According to HSE06 hybrid DFT, Sr3BiGaO6 (P21/c, monoclinic) has a calculated energy band gap of 3.47 eV.

At the HSE06 hybrid DFT level, C4H8Cl2NpO3 (C2/c, monoclinic) shows a calculated energy band gap of 3.04 eV.

At the r2SCAN meta-GGA level, MgPdIn4 (Cmcm) shows a calculated energy band gap of 0.00 eV.

According to HSE06 hybrid DFT, chernovite-(Y) (yttrium arsenate) has a calculated energy band gap of 6.11 eV.

According to HSE06 hybrid DFT, BaAs2S4 (P1, triclinic) has a calculated energy band gap of 2.73 eV.

According to HSE06 hybrid DFT, Tl2BaNbCl8 (P2/m, monoclinic) has a calculated energy band gap of 1.82 eV.

According to HSE06 hybrid DFT, RbAgCeF6 (P312, trigonal) has a calculated energy band gap of 3.03 eV.

At the r2SCAN+rVV10 level, NiPd3Se8 (C2/m, monoclinic) shows a calculated energy band gap of 0.00 eV.

According to HSE06 hybrid DFT, neodymium oxytungstate (P212121, orthorhombic) (remark: 4f levels left out) has a calculated energy band gap of 4.89 eV.

According to r2SCAN meta-GGA, Mg3Pt3Ga2 (P63/mcm, hexagonal) has a calculated energy band gap of 0.00 eV.

At the GW (G0W0@r2SCAN) level, chalcopyrite zinc tin arsenide (I-42d, tetragonal) shows a calculated energy band gap of 0.68 eV. In experiments on ZnSnAs2 (I-42d), the band gap is 0.7 eV (polycrystal, thermal gap from Arrhenius slope of high-temperature conductivity).

According to HSE06 hybrid DFT, LiMoO2(AsO4) (Pna21, orthorhombic) has a calculated energy band gap of 4.10 eV.